* PtMgO2 (R-3m): PBEsol enthalpy of formation -1.50 eV per atom
* Ga7N2P3As2 (Cm): SevenNet-0 (machine-learned potential) enthalpy of formation -0.24 eV per atom
* W4S5Se3 (Pm), Pm order with 45% unlike pairs: PBEsol (remark: doubtful: it includes the strain energy of another functional's geometry) enthalpy of formation -0.79 eV per atom
* TiWO5 (Amm2): PBEsol enthalpy of formation -2.51 eV per atom
* BaInBO3F2 (P-62c): r2SCAN enthalpy of formation -2.93 eV per atom
* ordered MgS0.2Se0.6Te0.2 (Imm2): PBE enthalpy of formation -1.20 eV per atom
* zinc-blende gallium antimonide (F-43m): PBEsol enthalpy of formation -0.12 eV per atom; vs experimental value: formation enthalpy -41.9 kJ/mol
* Mg2Pt (P6_222): LDA (remark: doubtful: it includes the strain energy of another functional's geometry) enthalpy of formation -0.68 eV per atom; vs experimental value: Mg2Pt (I4/mcm): formation enthalpy -195.6 kJ/mol (powder, 298 K, solution calorimetry in tin)